First-principles data

r2SCAN predicts that Mn(NH2)2 (Ibam) has a V/N of 9.7 Å³/atom. In experiments on Mn(NH2)2 (I41/acd), the volume is 9.42 Å³/atom (diffraction). PBE gives CsBaBr$_2$Cl (Pnma) a V/N of 41.0 Å³/atom. r2SCAN+D4 predicts that HgBrCl (Cmc21) has a V/N of 30.7 Å³/atom. PBE predicts that Y2Ni17 (C2/m) has a highest magnetic moment on any atom of 0.55 μB, a μ$_{0M}$ of 0.34 T, a magnitude of the spin polarisation P at the Fermi energy of 68 % and an energy of the lowest non-ferromagnetic order relative to the ferromagnetic state of 15 meV per magnetic atom. As measured, Y2Ni17 (P63/mmc) has a saturation moment per atom of 0.259 μB. r2SCAN predicts that BaSi2-type strontium digermanide has a magnetic moment per atom of 0.00 μB/atom. r2SCAN+rVV10 predicts that Cs$_4$Al$_3$Cl$_{13}$ (R3) has a magnetic moment per atom of 0.00 μB/atom. r2SCAN predicts that KCu$_2$Mo$_2$Cl$_9$ (R32) has an enthalpy of formation of -1.18 eV/atom. r2SCAN predicts that chromium monogermanide (CrGe) (Amm2) has an enthalpy of formation of 0.05 eV/atom.